Calculated properties

Compound; Space group; measured; Theory; Unit-cell edge length a [angstrom]
c-Zr3N4; I-43d; a = 6.74 Å (powder); DFT-r2SCAN; 6.777